Calculations on ordered Sn<sub>0.5</sub>Ge<sub>0.5</sub>Se<sub>0.5</sub>Te<sub>0.5</sub> in R3m (at a pressure of 1.5 GPa) with HSE06 yield a theoretical smallest direct gap of 0.556 eV. With PET-OMat-S (machine-learned potential), we obtain for Al<sub>4</sub>Cu<sub>2</sub>NiCoPt<sub>2</sub> in Cm a shear modulus (Hill average) of 50.35 GPa, a Young's modulus (Hill average) of 135.1 GPa, a highest zone-centre vibration of the computed cell of 382.9 cm⁻¹, an energy of mixing from PtNiCuAl2 and PtCoCuAl2 in the P3m1 structure of 0.185 meV/atom, a Poisson's ratio (Hill average) of 0.342 and a longitudinal speed of sound in a polycrystal of 4.986 km/s. Calculations on Heusler AlRu<sub>2</sub>Ta in Fm-3m with r2SCAN yield a density of states within about 0.2 eV of the Fermi level of 0.015 states/eV per atom, a shear modulus (Hill average) of 149.5 GPa, a Young's modulus (Hill average) of 376.7 GPa, an elastic constant C11 of 471.5 GPa, an elastic constant C12 of 156.4 GPa and an elastic constant C44 of 144.3 GPa. Calculations on CoB<sub>2</sub> in P6<sub>3</sub>/mmc with PBEsol yield a theoretical band gap of 0.00 eV. With MACE-MPA-0 (machine-learned potential), we obtain for Ga<sub>2</sub>AlZn<sub>3</sub>Y<sub>3</sub>La<sub>3</sub> in Imm2 a bulk modulus of 54 GPa. With SG4, we obtain for BeO in P63/m (at 6 GPa) a volume of 7.9 Å³/atom. When BeO (P63mc) at ambient pressure is measured, the volume is 6.90 Å³/atom (diffraction). With PBEsol on HSE06 bands + SOC, we obtain for Ge<sub>5</sub>Si in P3m1 an electron mobility at 300 K (mean over directions) of 1377 cm²/(V s), an electron mobility at 300 K (in the basal plane) of 1307 cm²/(V s), an electron mobility at 300 K (along c) of 1518 cm²/(V s), a hole mobility at 300 K (mean over directions) of 1983 cm²/(V s), a hole mobility at 300 K (in the basal plane) of 2259 cm²/(V s) and a hole mobility at 300 K (along c) of 1431 cm²/(V s). Calculations on AlKSbH in R3m (biaxially strained by +2% in the (0001) plane) with PBEsol yield an energy relative to the unstrained cell of 5.061 meV/atom and a mean in-plane stress, positive in tension of 1.571 GPa. With r2SCAN, we obtain for ordered Al<sub>0.5</sub>In<sub>0.5</sub>NbO<sub>4</sub> in Cm a volume of 13.1 Å³/atom. With BEEF-vdW, we obtain for BiInO<sub>4</sub> in Cmcm a volume of 16.2 Å³/atom. With TASK, we obtain for Na<sub>2</sub>TeO<sub>3</sub> in P321 a hole mass (harmonic mean over directions) of 4.853 m_e. With r2SCAN, we obtain for CdAgLaSb<sub>2</sub> in P3m1 a formation energy of -0.67 eV/atom. With HSE06, we obtain for AlCoCaSi<sub>2</sub> in I-4m2 a volume of 16.1 Å³/atom. Calculations on RbCs<sub>2</sub>SbF<sub>6</sub> in R3 with PET-MAD-S 1.6 (machine-learned potential) yield an elastic Debye temperature of 144.6 K. With PET-OMAD-S (machine-learned potential), we obtain for ScTaO4 in C2/c a mean lattice thermal conductivity at 300 K of 3.571 W/(m K) and a mean lattice thermal conductivity at 300 K with a single isotope of each element of 3.572 W/(m K). Calculations on BaSrPd2P2 in P-3m1 with HSE06 yield a formation energy of -1.09 eV/atom.